## CrCo2 [P63/mmc], (0001) surface, slab: large
RPBE results
DFT-RPBE adsorption energy E_ads of C: 2.00 eV
DFT-RPBE adsorption energy E_ads of O: -0.11 eV
difference in energy of adsorption (C minus O) at the GGA-RPBE level: 2.11 eV

## trigonal PbSnNb₂S₄ [P3m1]
r2SCAN results
shear modulus G: 18 GPa
Young's modulus: 49 GPa

## B19 WIr
r2SCAN results
shear modulus G: 195 GPa
Young's modulus: 496 GPa

## (010)-oriented orthorhombic SrLaNiO₄ surface [Cmcm]
the study of a molecule's splitting in DFT (r2SCAN, on a path from the gas that only a learned potential relaxed) results
remark: on (010)
E_a(H₂O(g) dissociative adsorption, r2SCAN): 0.00 eV

## monoclinic ordered HfZnGe₀.₅Si₀.₅ [C2/m]
r2SCAN results
average volume per atom: 16.5 Å³ per atom

## BaAcSiO3N [P21/c]
r2SCAN results
formation energy per atom: -2.88 eV atom⁻¹

## trigonal Mg₃Be₈Al₆Si₂N₁₆ [P3̄m1]
r2SCAN results
net spin moment: 0.00 μB/atom

## cubic Y₂Ir₂O₇ [Fd3̄m]
r2SCAN results
maximum local magnetic moment: 0.50 μ_B
net magnetization: 0.18 T
absolute DOS spin polarization at E_F: 88 %
energy advantage of parallel spin alignment over the best alternative arrangement: 7 meV per magnetic atom

## Sr2CuPaO6 [P21/c], (112) surface
r2SCAN results
surface energy σ: 1.05 J m⁻²

## tetragonal Hf₆Ge₇Se₇ [P4/nmm]
r2SCAN+rVV10 results
bulk modulus: 102 GPa

## (311)-oriented orthorhombic ScNiIn surface [Pmma], treated as non-magnetic
r2SCAN results
E_vac − E_F: 4.02 eV

## MgGa2SiN4 [Pmn21]
r2SCAN results
average volume per atom: 11.0 Å³ per atom

## monoclinic ScAl(BO₃)₂ [P2/c], neutral oxygen-site vacancy, O-rich limit
r2SCAN results
E_f: 7.25 eV

## rhombohedral RbScO₂ [R3̄m]
r2SCAN results
average volume per atom: 14.7 Å³ per atom
experiment: RbScO2 (P63/mmc): volume = 14.63 Å³/atom (diffraction)

## tetragonal RaCN₂ [I4/mcm]
r2SCAN+rVV10 results
formation energy per atom: -0.91 eV atom⁻¹

## monoclinic CsRbAgNbS₄ [C2/c]
HSE06 results
computed direct band gap: 3.23 eV

## tetragonal RuW₅N₆ [I4/mmm]
r2SCAN results
net spin moment: 0.01 μB/atom

## Zr2Se3 [C2/m], (010) surface
r2SCAN results
E_vac − E_F: 4.24 eV

## triclinic Na₂Y₁₄IrO₁₄I₁₉ [P1̄]
r2SCAN results
ρ: 5.14 g/cm³
cohesive energy E_c: 5.21 eV atom⁻¹

## pyrochlore Lu₂Ti₂O₇, compare: structure
RPBE results
V_0 (RPBE): 11.94 Å³ per atom
E_form (GGA-RPBE): -3.079 eV atom⁻¹

## tetragonal Ba₄Nb₆O₁₃ [P4mm]
r2SCAN results
net spin moment: 0.00 μB/atom

## (310)-oriented monoclinic Nb₃₅ReN₁₈ surface [Cm]
r2SCAN results
surface energy σ: 2.77 J m⁻²

## monoclinic Ti₂BC [P2₁/m]
r2SCAN results
shear modulus G: 162 GPa
Young's modulus: 385 GPa

## monoclinic LiCa₇Mg₁₆F₄₈ [P2]
r2SCAN results
ρ: 2.84 g/cm³
energy above the convex hull of competing phases: 59 meV per atom
cohesive energy E_c: 5.01 eV atom⁻¹